First-principles data

Q: What does DFT-HSE06 give for Li<sub>2</sub>PbSnCl<sub>6</sub> (R3, no. 146)?
A: The theoretical direct gap E<sub>g</sub>,dir is 4.584 eV.

Task: estimate the TASK result for Ba2Ge (Fm-3m).
Answer: hole effective mass (harmonic mean over directions) 0.705 m₀

Q: What does DFT-PBEsol give for MgZn<sub>3</sub>O<sub>4</sub> (I-42m, no. 121) (+1% axial strain along [100] at fixed cross-section)?
A: The theoretical bandgap energy is 1.26 eV.
In the lab, Mg0.25Zn0.75O (alloy, wurtzite, P63mc) shows a band gap of 3.8 eV (film, 300 K, optical absorption).

Q: What does rVV10 give for SnTaS3Se (P3m1)?
A: The lowest optical phonon frequency at Γ (imaginary shown as negative) is 24.65 cm-1.

Task: estimate the PET-MAD-S 1.6 (machine-learned potential) result for Ag2ScGaSe4 (I-4).
Answer: lowest optical phonon frequency at Γ (imaginary shown as negative) 23.39 cm-1

Q: What does SevenNet-l3i5+D3(BJ) (machine-learned potential) give for Xe (P63/mmc) (at 4.5 GPa)?
A: The lowest optical phonon frequency at Γ (imaginary shown as negative) is 27.80 cm-1.

Q: What does MACE-MPA-0 (machine-learned potential) give for Ta<sub>5</sub>NbTe<sub>6</sub> (P-62m, no. 189) (remark: doubtful: it relaxed to a cell whose proportions differ from the given one's by over 8%)?
A: The volume is 20.6 Å³/atom.

Task: estimate the DFT-r2SCAN result for Lu<sub>2</sub>Si<sub>2</sub>Se<sub>7</sub> (C2/m, no. 12).
Answer: average distance from the Se site to the atoms in its nearest-neighbour shell 2.264 angstrom